Relaxed structures from a DFT study of Sc on Pb's site in PbS (Fm-3m)

They can include metastable forms and reference structures, such as a clean host or a free molecule. Learned potentials proposed many of the starting structures, and made any amorphous part.

A periodic cell (Pb26S27Sc, charge +1), relaxed in r2SCAN+rVV10:
54
Lattice="8.9129 0 -8.9129 0 8.9129 -8.9129 8.9129 8.9129 0" pbc="T T T"
S 8.911 8.913 -15.147
S 11.887 11.868 -14.861
Pb 11.889 14.846 -14.855
S 14.873 14.862 -14.884
Pb 8.912 2.958 -11.859
S 8.906 5.957 -11.879
S 5.948 8.912 -11.885
Pb 8.918 8.92 -11.919
S 11.867 8.912 -11.87
S 8.909 11.867 -11.87
Pb 11.887 11.888 -11.89
S 14.857 11.866 -11.89
Pb 14.856 14.842 -11.888
Pb 8.911 14.87 -11.859
S 11.861 14.862 -11.877
S 8.915 2.637 -8.913
Pb 5.971 2.965 -8.92
Pb 11.858 2.961 -8.914
Pb 2.953 5.959 -8.905
S 5.957 5.96 -8.928
Pb 8.924 5.959 -8.906
S 11.866 5.955 -8.918
S 2.697 8.912 -8.915
Pb 5.907 8.916 -8.913
S 8.912 8.916 -8.917
Pb 11.923 8.914 -8.917
S 15.14 8.913 -8.917
S 5.964 11.863 -8.925
Pb 8.913 11.895 -8.919
S 11.871 11.864 -8.912
Pb 5.971 14.864 -8.922
S 8.908 15.17 -8.923
S 5.966 2.963 -5.967
Pb 8.917 2.966 -5.973
Pb 0.013 5.953 -5.967
S 8.917 5.958 -5.969
S 5.966 8.911 -5.972
S 11.88 8.914 -5.953
S 8.924 11.86 -5.963
Pb 5.948 0.003 -5.949
Pb 2.981 2.988 -5.938
Pb 5.946 5.937 -5.936
S 2.974 5.952 -5.947
Pb 2.978 8.912 -5.945
Pb 8.916 8.912 -5.903
Pb 5.94 11.886 -5.945
Pb 2.964 0.004 -2.963
S 2.954 2.967 -2.959
Pb 5.939 2.988 -2.979
Pb 2.984 5.939 -2.972
S 5.937 5.953 -2.982
Pb 5.944 8.91 -2.979
S 8.913 8.911 -2.709
Sc 8.92 8.907 -0.014

A periodic cell (Pb63S64Sc, charge +1), relaxed in r2SCAN+rVV10:
128
Lattice="-11.8838 0 11.8838 0 11.8838 11.8838 -11.8838 11.8838 0" pbc="T T T"
Sc 0.001 0.002 0.001
Pb -5.941 5.944 0.003
Pb -8.934 8.934 0.002
S -11.883 11.886 2.669
Pb -2.946 0.001 2.948
Pb -11.883 8.936 2.95
Pb -5.937 2.977 2.976
S -2.965 2.968 2.967
Pb -8.907 5.946 2.976
S -5.94 5.943 2.969
Pb -2.974 5.942 2.976
S -8.916 8.919 2.968
Pb -5.944 8.911 2.976
Pb -8.934 11.886 2.951
Pb -5.942 0.002 5.944
Pb -8.908 2.976 5.947
S -5.941 2.97 5.943
Pb -2.974 2.977 5.938
Pb -11.883 5.944 5.944
S -8.915 5.944 5.944
Pb -5.941 5.944 5.943
S -2.966 5.943 5.943
Pb 0 5.944 5.944
S -11.883 8.925 5.932
Pb -8.909 8.913 5.94
S -5.941 8.918 5.944
Pb -2.973 8.911 5.947
S -14.843 11.886 5.933
S -8.924 11.886 5.932
Pb -5.942 11.886 5.944
S -11.883 14.845 5.932
Pb -11.883 11.885 5.986
Pb -8.935 0.001 8.937
Pb -11.884 2.953 8.937
S -8.917 2.969 8.92
Pb -5.946 2.976 8.909
S -11.884 5.933 8.926
Pb -8.909 5.942 8.912
S -5.942 5.944 8.918
Pb -2.974 5.946 8.909
S -14.854 8.916 8.914
Pb -11.883 8.894 8.891
S -8.913 8.916 8.915
Pb -5.938 8.913 8.911
S -2.966 8.919 8.919
S -17.835 11.885 8.924
Pb -14.879 11.886 8.89
S -11.883 11.886 8.884
Pb -8.889 11.886 8.891
S -5.931 11.886 8.925
Pb -2.949 11.886 8.936
S -14.855 14.856 8.913
Pb -11.884 14.879 8.891
S -8.913 14.855 8.915
S -11.884 17.837 8.925
Pb -11.883 20.818 8.937
S -11.883 2.671 11.884
Pb -14.83 2.951 11.884
Pb -8.936 2.953 11.886
S -14.842 5.933 11.885
S -8.923 5.933 11.886
Pb -5.942 5.944 11.886
Pb -11.882 5.989 11.884
S -17.835 8.925 11.885
Pb -14.876 8.895 11.884
S -11.883 8.884 11.884
Pb -8.889 8.894 11.886
S -5.931 8.925 11.886
Pb -2.947 8.936 11.885
S -21.098 11.885 11.884
Pb -17.781 11.885 11.883
S -14.883 11.886 11.885
Pb -11.883 11.887 11.886
S -8.883 11.886 11.884
Pb -5.984 11.885 11.884
S -2.668 11.885 11.885
S -17.836 14.846 11.885
S -5.931 14.845 11.885
Pb -14.877 14.877 11.883
S -11.883 14.887 11.884
Pb -8.889 14.878 11.886
S -14.843 17.838 11.884
Pb -11.882 17.783 11.884
S -8.923 17.838 11.886
S -11.882 21.099 11.884
Pb -11.882 2.951 14.832
S -11.882 5.933 14.845
S -17.835 11.886 14.845
S -5.931 11.886 14.845
S -11.882 17.838 14.845
S -14.853 8.916 14.855
Pb -11.882 8.895 14.879
S -8.911 8.916 14.857
Pb -14.875 11.886 14.877
S -11.883 11.886 14.884
Pb -8.888 11.886 14.88
S -20.801 14.853 14.852
Pb -17.829 14.86 14.86
S -14.853 14.856 14.855
Pb -11.882 14.877 14.878
S -8.911 14.856 14.856
Pb -20.791 17.825 14.86
S -17.824 17.828 14.853
Pb -14.858 17.83 14.86
Pb -17.82 20.794 14.86
S -14.849 20.803 14.851
S -11.883 8.925 17.837
S -14.843 11.885 17.836
Pb -11.882 11.885 17.783
S -8.922 11.885 17.836
S -11.883 14.846 17.837
Pb -20.792 14.859 17.823
S -17.825 14.853 17.827
Pb -14.858 14.86 17.831
S -20.799 17.828 17.828
Pb -17.824 17.827 17.827
S -14.85 17.828 17.827
Pb -20.792 20.795 17.832
S -17.825 20.802 17.827
Pb -14.858 20.794 17.822
Pb -17.821 14.859 20.794
S -14.85 14.853 20.802
Pb -20.793 17.83 20.795
S -17.825 17.827 20.802
Pb -14.857 17.824 20.793
S -20.801 20.803 20.803
Pb -17.83 20.795 20.794
S -11.883 11.885 21.1

A periodic cell (Pb26S27Sc, charge +1), relaxed in HSE06:
54
Lattice="8.9129 0 -8.9129 0 8.9129 -8.9129 8.9129 8.9129 0" pbc="T T T"
S 8.91 8.909 -15.162
S 11.887 11.871 -14.861
Pb 14.854 11.888 -14.858
Pb 11.893 14.848 -14.852
S 14.871 14.864 -14.885
Pb 8.915 2.956 -11.858
S 8.903 5.956 -11.877
S 5.946 8.911 -11.888
Pb 8.915 8.917 -11.9
S 11.863 8.913 -11.869
S 8.907 11.866 -11.866
Pb 11.887 11.889 -11.889
S 14.856 11.87 -11.89
Pb 14.857 14.846 -11.888
Pb 8.918 14.875 -11.854
S 11.862 14.864 -11.876
S 8.915 2.616 -8.917
Pb 5.974 2.957 -8.917
Pb 11.855 2.955 -8.916
Pb 2.95 5.961 -8.911
S 5.958 5.957 -8.93
Pb 8.922 5.979 -8.909
S 11.86 5.956 -8.915
S 2.674 8.91 -8.922
Pb 5.929 8.916 -8.917
S 8.915 8.914 -8.918
Pb 11.905 8.916 -8.914
S 15.157 8.912 -8.915
S 5.967 11.865 -8.927
Pb 8.915 11.868 -8.918
S 11.868 11.866 -8.91
Pb 5.977 14.873 -8.915
S 8.91 15.199 -8.922
Pb 5.953 0.002 -5.952
S 5.964 2.961 -5.966
Pb 8.916 2.956 -5.977
Pb 0.008 5.959 -5.968
S 2.97 5.952 -5.952
S 8.92 5.958 -5.975
S 5.967 8.912 -5.973
S 11.881 8.912 -5.951
S 8.925 11.864 -5.966
Pb 2.98 2.983 -5.939
Pb 5.947 5.938 -5.939
Pb 2.971 8.915 -5.95
Pb 8.919 8.915 -5.926
Pb 2.964 0.002 -2.964
S 2.956 2.962 -2.958
Pb 5.941 2.982 -2.979
Pb 2.98 5.939 -2.971
S 5.939 5.951 -2.981
Pb 5.949 8.913 -2.971
S 8.916 8.912 -2.683
Sc 8.916 8.91 -0.008

A periodic cell (Pb26S27Sc, net moment 1 μB), relaxed in HSE06:
54
Lattice="8.9129 0 -8.9129 0 8.9129 -8.9129 8.9129 8.9129 0" pbc="T T T"
S 8.916 8.915 -15.15
S 11.889 11.872 -14.859
S 14.87 14.864 -14.882
Pb 11.898 14.848 -14.847
Pb 8.912 2.961 -11.861
S 8.9 5.953 -11.878
Pb 2.967 8.914 -11.877
S 5.94 8.909 -11.889
Pb 8.911 8.916 -11.912
S 11.863 8.911 -11.87
S 8.904 11.866 -11.871
Pb 11.883 11.89 -11.888
S 14.855 11.87 -11.89
Pb 14.854 14.848 -11.894
Pb 8.919 14.867 -11.86
S 11.863 14.866 -11.876
S 8.918 2.618 -8.915
Pb 5.973 2.959 -8.92
Pb 11.86 2.963 -8.917
Pb 2.954 5.955 -8.908
S 5.955 5.952 -8.934
Pb 8.92 5.977 -8.911
S 11.864 5.958 -8.911
S 2.685 8.917 -8.918
Pb 5.92 8.914 -8.917
S 8.915 8.915 -8.919
Pb 11.915 8.918 -8.912
S 15.143 8.906 -8.921
S 5.964 11.866 -8.928
Pb 8.919 11.874 -8.92
S 11.873 11.871 -8.906
Pb 5.973 14.866 -8.913
S 8.909 15.195 -8.925
S 5.964 2.961 -5.965
Pb 8.915 2.959 -5.975
Pb 0.009 5.955 -5.964
S 8.922 5.958 -5.971
S 5.966 8.912 -5.97
S 8.928 11.871 -5.963
Pb 5.951 0.001 -5.949
Pb 2.982 2.98 -5.937
Pb 5.95 5.937 -5.943
S 2.971 5.954 -5.948
Pb 2.982 8.914 -5.943
Pb 8.919 8.917 -5.915
S 11.885 8.915 -5.946
Pb 5.945 11.888 -5.948
S 2.956 2.96 -2.958
Pb 5.935 2.98 -2.984
Pb 2.977 5.934 -2.967
S 5.937 5.952 -2.982
Pb 5.937 8.917 -2.983
S 8.912 8.906 -2.695
Sc 8.914 8.91 -0.006

A periodic cell (Pb26S27Sc, charge +1), relaxed in DD-RSH-CAM:
54
Lattice="8.9129 0 -8.9129 0 8.9129 -8.9129 8.9129 8.9129 0" pbc="T T T"
S 8.91 8.91 -15.167
S 11.887 11.87 -14.861
Pb 11.893 14.848 -14.852
S 14.872 14.865 -14.886
Pb 8.914 2.955 -11.857
S 8.903 5.957 -11.876
S 5.946 8.911 -11.887
Pb 8.915 8.917 -11.902
S 11.862 8.912 -11.868
S 8.906 11.865 -11.866
Pb 11.886 11.889 -11.889
S 14.856 11.869 -11.89
Pb 14.856 14.846 -11.889
Pb 8.916 14.874 -11.854
S 11.861 14.866 -11.875
S 8.915 2.611 -8.916
Pb 5.975 2.957 -8.918
Pb 11.855 2.956 -8.915
Pb 2.949 5.961 -8.91
S 5.959 5.958 -8.93
Pb 8.922 5.976 -8.909
S 11.86 5.957 -8.914
S 2.67 8.91 -8.921
Pb 5.927 8.916 -8.917
S 8.914 8.914 -8.917
Pb 11.907 8.915 -8.915
S 15.162 8.912 -8.915
S 5.968 11.863 -8.927
Pb 8.915 11.871 -8.918
S 11.868 11.864 -8.909
Pb 5.977 14.872 -8.917
S 8.91 15.205 -8.922
Pb 5.953 0.002 -5.953
S 5.965 2.96 -5.967
Pb 8.917 2.957 -5.977
Pb 0.01 5.958 -5.969
S 2.971 5.953 -5.951
S 8.92 5.959 -5.975
S 5.968 8.912 -5.975
S 11.88 8.912 -5.951
S 8.926 11.863 -5.967
Pb 2.98 2.983 -5.938
Pb 5.948 5.938 -5.939
Pb 2.973 8.914 -5.949
Pb 8.918 8.915 -5.924
Pb 5.942 11.888 -5.945
Pb 2.963 0.003 -2.963
S 2.955 2.961 -2.957
Pb 5.94 2.982 -2.979
Pb 2.98 5.939 -2.971
S 5.939 5.952 -2.982
Pb 5.947 8.913 -2.972
S 8.916 8.912 -2.678
Sc 8.917 8.91 -0.009

A periodic cell (Pb26S27Sc, net moment 1 μB), relaxed in DD-RSH-CAM:
54
Lattice="8.9129 0 -8.9129 0 8.9129 -8.9129 8.9129 8.9129 0" pbc="T T T"
S 8.922 8.92 -15.166
S 11.892 11.872 -14.856
S 14.87 14.866 -14.88
Pb 11.898 14.847 -14.845
Pb 8.91 2.96 -11.857
S 8.898 5.959 -11.877
Pb 2.962 8.911 -11.874
S 5.947 8.909 -11.891
Pb 8.911 8.913 -11.914
S 11.86 8.915 -11.864
Pb 14.853 8.916 -11.885
S 8.907 11.858 -11.871
Pb 11.885 11.895 -11.887
S 14.853 11.867 -11.894
Pb 14.855 14.846 -11.888
Pb 8.923 14.867 -11.855
S 11.864 14.863 -11.876
S 8.922 2.606 -8.915
Pb 5.977 2.958 -8.921
Pb 11.857 2.963 -8.918
S 5.958 5.96 -8.932
Pb 8.922 5.969 -8.91
S 11.864 5.965 -8.912
S 2.665 8.92 -8.91
Pb 5.917 8.915 -8.926
S 8.916 8.914 -8.919
Pb 11.919 8.917 -8.909
S 15.16 8.901 -8.927
S 5.961 11.859 -8.927
Pb 8.913 11.877 -8.917
S 11.868 11.864 -8.908
Pb 5.978 14.866 -8.911
Pb 11.863 14.869 -8.909
S 8.907 15.212 -8.928
Pb 5.959 0 -5.96
S 5.961 2.959 -5.962
Pb 8.912 2.961 -5.98
S 8.921 5.965 -5.97
S 5.967 8.914 -5.972
S 11.885 8.916 -5.953
S 8.928 11.865 -5.963
Pb 8.924 14.869 -5.971
Pb 2.978 2.981 -5.941
Pb 5.95 5.93 -5.944
S 2.974 5.954 -5.949
Pb 2.972 8.91 -5.942
Pb 8.928 8.917 -5.915
Pb 5.948 11.897 -5.95
S 2.956 2.961 -2.959
Pb 5.937 2.982 -2.982
Pb 2.975 5.936 -2.97
S 5.935 5.952 -2.985
S 8.905 8.902 -2.675
Sc 8.912 8.912 -0.005
